HfMn6Sn6 (P6/mmm)
functional: DFT (r2SCAN)
magnetization M: 0.00 μB per atom

YVO3 (#62), gap: own, wavelength: 1280, thickness: 30
functional: r2SCAN with independent particles and r2SCAN's gap, where absorption reaches 1 per μm
remark: by direct transitions alone, 0.11 eV above the indirect gap
absorption onset (α = 1 μm⁻¹): 0.37 eV

Ni7Sn8 (10-1) surface (#10), ISPIN = 1
functional: DFT (r2SCAN)
surface energy per unit area: 1.01 J m⁻²

K2NiF4-type barium orthostannate, temperature: 300, mass of: Ba, mass: 24.0
functional: Boltzmann equation in r2SCAN, with Ba's mass set to 24
κl,avg (300 K, BTE, r2SCAN, mass of one element modified): 8.68 W/mK
phonon thermal conductivity κph in the highest-κ direction at 300 K, from the Boltzmann equation with r2SCAN and a modified mass for one element: 9.82 W/mK
r2SCAN BTE phonon thermal conductivity κph in the direction of poorest heat conduction at 300 K, with one element assigned a different mass: 6.41 W/mK
κ_lat anisotropy ratio (max/min) at 300 K from the r2SCAN phonon BTE with mass substitution on a single element: 1.53
orientationally averaged lattice thermal conductivity κl at 300 K with monoisotopic elements and mass substitution on one species (Peierls–Boltzmann equation, r2SCAN): 8.75 W/mK
mean relative phonon linewidth at 300 K (BTE, r2SCAN, one element's mass changed): 1.91 %

Mg3In2S6 (#12)
functional: r2SCAN, from the elastic constants
vL (polycrystal): 5.65 km s⁻¹
polycrystalline transverse sound velocity: 3.37 km s⁻¹
Debye temperature (TD) derived from the elastic tensor: 407 K

Hf2Zr2O (C2/m)
functional: DFT-PBEsol
calculated Eg: 0.00 eV

YZr3Al8 (#156)
functional: DFT (r2SCAN)
bulk modulus B0: 110 GPa

TmOF (#14)
functional: DFT (r2SCAN)
G: 65 GPa
Young's modulus E: 169 GPa

Al2SiTe (#122)
functional: r2SCAN+rVV10 with the gap of HSE06, with independent particles
largest principal refractive index in the long-wavelength limit: 3.07
oscillator energy in the single-oscillator model of refractive index dispersion: 4.3 eV

PrCoBN (#129)
functional: DFT (r2SCAN)
r2SCAN square-wire resistivity ρ (w = 8 nm, T = 300 K, any SOC correction included): 67.4 μΩ cm
Drude momentum relaxation time of electrons at 300 K in r2SCAN, with any spin-orbit coupling correction included: 19.0 fs
phonon-limited resistivity at 77 K from the Ziman formula (r2SCAN, including any spin-orbit correction): 3.38 μΩ cm
Drude plasma energy at the r2SCAN level, with any correction for the spin-orbit interaction: 2.81 eV
temperature coefficient of the phonon-limited resistivity at 300 K (r2SCAN, with any spin-orbit correction): 0.438 % per K
resistivity anisotropy ρ_max/ρ_min (r2SCAN, with any spin-orbit correction): 1.06

chalcopyrite MgSiAs2 (I-42d)
functional: hybrid DFT (HSE06)
calculated minimum direct energy gap: 1.82 eV
calculated band gap in the presence of spin-orbit coupling: 1.77 eV
calculated density: 3.59 g/cm^3
formation energy with respect to competing phases: -13 meV per atom
experiment: band gap 1.83 eV

V5C2 (C2/c)
functional: r2SCAN with the coupling to phonons
r2SCAN Sommerfeld coefficient: 7.24 mJ/(mol K²)

BaTe3O7 (#14)
functional: MPB, on r2SCAN with the gap of HSE06
min. wavelength for anomalous dispersion (negative β2) in a waveguide: 689 nm

AgMgGaTe3 (#20)
functional: hybrid DFT (HSE06)
volume: 31.8 Å³/atom

Sc5Se5S (C2/m)
functional: DFT (r2SCAN)
calculated density: 4.61 g/cm^3
formation energy with respect to competing phases: 16 meV per atom
cohesive energy Ec: 5.22 eV atom⁻¹
N(EF): 0.36 per eV per atom

MgHg4Te5 (#119)
functional: DFT (r2SCAN)
r2SCAN electron-phonon coupling constant λ at a doping of 0.05 holes per atom: 0.167
r2SCAN ωln for hole doping of 0.05 per atom: 5.2 meV
superconducting Tc from an anisotropic r2SCAN calculation at a hole concentration of 0.05 per atom: 0.0 K
SC transition temperature (r2SCAN, hole-doped, 0.05 h⁺/atom): 0.0 K

InV2O5 (#63)
functional: DFT (r2SCAN)
remark: without scattering by electrons or spins; metallic, and in good metals electrons carry most of the heat; the lattice part leaves out scattering by electrons, so may be too high
aa component of the lattice thermal conductivity tensor at 300 K (BTE with r2SCAN force constants): 5.32 W/mK
r2SCAN lattice thermal conductivity κL in the b direction at 300 K from the phonon Boltzmann equation: 3.74 W/mK
lattice thermal conductivity along [001] at 300 K obtained by solving the BTE with r2SCAN force constants: 4.36 W/mK
directionally averaged lattice thermal conductivity κl at 300 K for a monoisotopic composition (Peierls–Boltzmann equation, r2SCAN): 4.48 W/mK
lattice contribution to the thermal conductivity at 300 K, maximized over direction (Boltzmann equation, r2SCAN functional): 5.32 W/mK

Sc6SbSe5 (#12)
functional: r2SCAN, from the optical spectrum
plasma frequency of the Drude term: 4.04 eV

NaInO2 (R-3m)
functional: DFT (r2SCAN)
E_f: -1.88 eV atom⁻¹

Zr5Si3C (P63/mcm)
functional: r2SCAN, from the optical spectrum
plasma frequency of the Drude term: 2.91 eV

ZrTi2Bi (#63)
functional: r2SCAN+rVV10
G: 36 GPa
Young's modulus E: 97 GPa

A15 V3Co
functional: DFT (r2SCAN)
G: 120 GPa
Young's modulus E: 307 GPa

PdS2Cl6 (P-1), (1-20) surface
functional: r2SCAN+rVV10
surface energy per unit area: 0.17 J m⁻²

MgHgZn2S4 (#121)
functional: hybrid DFT (HSE06)
κph(300 K) along a from HSE06 Boltzmann transport calculations: 5.13 W/mK
lattice contribution to the thermal conductivity along b at 300 K (Boltzmann transport, HSE06 hybrid functional): 5.13 W/mK
component of the lattice thermal conductivity tensor along c at 300 K (DFT-HSE06, BTE): 4.38 W/mK
phonon mean free path at which the normalized cumulative κL reaches 0.5 (BTE with HSE06, T = 300 K): 164.1 nm
average isotopically pure lattice thermal conductivity at 300 K (BTE, HSE06): 4.98 W/mK
HSE06-BTE ratio of four-phonon to total scattering for heat-conducting modes at T = 300 K: 21.0 %